cubic AsB in F4̄3m by HSE06 → ν of the strongest IR band at the HSE06 level 719 cm⁻¹, integrated molar absorption coefficient of the strongest IR line at the HSE06 level 62 km/mol per formula unit, total IR intensity per unit volume (HSE06) 2.28 km/mol per Å³, fraction of the total IR intensity in the strongest line (HSE06) 100 %, highest Γ-point phonon frequency without LO–TO splitting (HSE06) 719 cm⁻¹; vs experimental value: highest zone-centre phonon = 698 cm⁻¹ (zinc blende, single crystal, 294 K, Raman spectroscopy)
N₃PSi in P2₁ by HSE06 (remark: with a line 93% as strong at 903 cm⁻¹) → ν of the strongest IR band at the HSE06 level 1345 cm⁻¹